DFT results

| formula | symmetry | case | theory | remark | result | lab value |
|---|---|---|---|---|---|---|
| As4 Ca1 Mg1 Zn4 | P1̄, triclinic | neutral As-on-Zn antisite (As_Zn) (4-fold site), 30-atom cell, μi = μi(pure element) | MACE-MPA-0 (machine-learned potential) | - | E_f 1.5 eV | - |
| Ge1 Mo1 Si1 | P2₁/m, monoclinic | - | DFT (PBE) | - | formation energy from the elements -0.3 eV per atom | - |
| NaLiHg | P-6m2 | neutral Hg vacancy, 36-atom cell | DFT (PBE) | - | average displacement of first-nearest-neighbor atoms away from the defect site 0.006 Å; maximum atomic displacement in the host lattice 0.026 Å | - |
| N3 Ti1 V1 W1 | Amm2, orthorhombic | - | PET-MAD-S 1.6 (machine-learned potential) | without LO-TO splitting | highest phonon wavenumber at q = 0 (without LO–TO splitting) 631 cm⁻¹ | - |
| ordered Hf₀.₅Ti₀.₅O₂ | Pmn2₁, orthorhombic | neutral Hf-on-Ti antisite (Hf_Ti), periodic cell with 24 atoms | DFT (PBE) | - | average displacement of first-nearest-neighbor atoms away from the defect site 0.085 Å; maximum atomic displacement in the host lattice 0.397 Å | - |
| rock-salt KCl | Fm-3m | (001) surface, 9.4 Å film | PBE+D3(BJ) | - | conduction band minimum below the vacuum level 1.2 eV | KCl (Fm-3m): electron affinity 0.6 eV (published photoelectric threshold minus luminescence-excitation gap) |
| Bi3 S3 Sb1 Te3 | Pm, monoclinic | nanosheet, 1-layer | PBE+D3 | doubtful: it includes the strain energy of another functional's geometry | formation energy from the elements -0.2 eV per atom | - |
| C3 Nb4 Ta2(110) surface | C2/m, monoclinic | thickness t = 8.9 Å | DFT (LDA) | - | nearest-neighbor distance averaged over all atoms 2.107 Å; separation of the film's two opposite outermost atomic planes 7.822 Å; minimum atomic pair distance r_min 2.038 Å | - |
| Ga4 In2 S3 Se3 | Cm, monoclinic | nanosheet, 1-layer | PBE+D3(BJ) | - | energy of cleavage 0.3 J m-2 | - |
| β-HgS | - | Li-on-Hg substitution (Li_Hg), site fraction 1/16 | DFT (LDA) | - | energy of substitution -1.2 eV | - |
| C1 Hf1 N1 Zr1(010) surface | P2₁/m, monoclinic | thickness t = 6.5 Å | DFT (PBEsol) | - | nearest-neighbor distance averaged over all atoms 2.134 Å; separation of the film's two opposite outermost atomic planes 4.800 Å; minimum atomic pair distance r_min 2.095 Å | - |
| Ge2 Ni1 Pt1(100) surface | Pmn2₁, orthorhombic | thickness t = 7.2 Å | rev-vdW-DF2 | - | calculated bandgap energy 0.0 eV | - |